Crystal	Symmetry	Case	Theory	Remark	Highest optical phonon frequency at Γ [cm^-1]	measured
Ti5VNiPd	Pmm2	+4.5% biaxial strain in the (100) plane, other dimensions held	PBEsol	without LO-TO splitting	299	-
monoclinic BiTeBr (bismuth tellurobromide)	P2₁/m	-	PET-MAD-S 1.6+D3(BJ) (machine-learned potential)	without LO-TO splitting	152	BiTeBr (ambient-pressure layered phase, BiTeI type, P3m1): highest zone-centre phonon = 152 cm⁻¹ (single crystal, 300 K, Raman spectroscopy)
L12 TiPd3	Pm-3m	-0.75% biaxial strain in the (111) plane	SevenNet-l3i5 (machine-learned potential)	without LO-TO splitting	222	-
monoclinic BaS₃Sn	C2/m	-	PBEsol	without LO-TO splitting	337	-
GaAl2Bi3	Imm2	-	PET-OMat-S (machine-learned potential)	without LO-TO splitting	268	-
orthorhombic Mo₄TaTi	Cmmm	-	EAM (force field)	without LO-TO splitting	283	-
tetragonal Ba₅In	P4/mmm	biaxially strained by +2.4% in the (100) plane, cell otherwise fixed	MACE-MPA-0 (machine-learned potential)	without LO-TO splitting	79	-
CaCdSn	P63mc	-	r2SCAN	without LO-TO splitting	202	-
orthorhombic CN₄Si₂	Aea2	[100] axis strained uniaxially by -2.4%	GFN1-xTB (tight binding)	without LO-TO splitting	2267	-
monoclinic ZrSe₃ (zirconium triselenide)	P2₁/m	[010] axis strained uniaxially by -2%	HSE06+D3(BJ)	without LO-TO splitting	313	unstrained ZrSe3 (P21/m): highest zone-centre phonon = 302 cm⁻¹ (298 K, Ag mode, Raman)
trigonal Au₂Ga₂LaSr	P-3m1	-	r2SCAN	without LO-TO splitting	169	-
hexagonal TiAs (titanium arsenide)	P-6m2	(0001) in-plane biaxial strain of -1%	HSE06	without LO-TO splitting	262	-